Compound; Space group; Case; measured; Theory; Remark; Result
monoclinic LiH2N; C2/c; atomically thin sheet, N = 3 layers; -; r²SCAN+D3(BJ); -; energy of cleavage 0.32 J/m2
tetragonal Cs2PtF4Br2; I4/mmm; -; -; N12; -; mean atomic volume 25.1 Å³/atom
cubic Ca4Al6O13 (tetracalcium trialuminate); I-43m; niobium dopant on a calcium site (Nb_Ca), 1 in every 8 substituted; -; DD-RSH-CAM; -; "computed largest energy gap near the Fermi level 3.179 eV; computed electronic gap between occupied and empty levels 3.069 eV; net spin magnetic moment per cell 3 Bohr magnetons; largest atomic spin magnetic moment 1.923 Bohr magnetons"
rhombohedral Y3Sc3In2N8; R-3m; carbon dopant on a nitrogen site (C_N) (site 3 of 4), 1 in every 24 substituted; -; SevenNet-l3i5 (machine-learned potential); -; energy of substitution 2.35 eV
orthorhombic LaNi2Zn5(010) surface; Immm; 7.2 Å thick; -; r²SCAN; -; electronic density of states near the Fermi level (within about 0.2 eV) 0.531 states/eV per atom
monoclinic Cs2PbBr4(100) surface; C2/m; 18.7 Å thick; -; LDA; doubtful: it includes the strain energy of another functional's geometry; surface formation energy 0.16 J/m2
HgSb2S2Cl2; C2/m; -; -; r²SCAN; -; computed energy band gap 1.31 eV
monoclinic Mg3Lu4Co2; P2/m; -; -; PET-OMat-S (machine-learned potential); -; "isotropic shear modulus μ (Hill approximation) 25.16 GPa; VRH Young's modulus 64.26 GPa; highest Γ-point phonon frequency of the simulation cell 238.4 1/cm; isotropic Poisson ratio (VRH) 0.277; speed of sound (longitudinal, polycrystalline) 3.351 km/s; transverse elastic wave velocity in the polycrystal 1.862 km/s"
rutile germanium dioxide; P42/mnm; niobium dopant on a germanium site (Nb_Ge), 1 in every 16 substituted; undoped GeO2 (rutile, P42/mnm): band gap 4.68 eV (10 K, optical absorption); HSE06; -; "computed largest energy gap near the Fermi level 2.351 eV; computed electronic gap between occupied and empty levels 1.208 eV; net spin magnetic moment per cell 1 Bohr magnetons; largest atomic spin magnetic moment 0.557 Bohr magnetons"
monoclinic Pt3Au2Cu4; C2/m; neutral copper antisite on the platinum site (Cu_Pt) (next to 3 Au, 6 Cu and 3 Pt), simulation box of 36 atoms; -; r²SCAN; -; electronic density of states near the Fermi level (within about 0.4 eV) 0.401 states/eV per atom
orthorhombic MgAu6Zn5; Immm; -; -; BEEF-vdW; -; electronic density of states near the Fermi level (within about 0.4 eV) 0.232 states/eV per atom
Sr4Mg3Al; P4/mmm; neutral Al interstitial, 32-atom cell, from the pure elements; -; r²SCAN+SOC; doubtful: it includes the strain energy of another functional's geometry; ΔEf 0.98 eV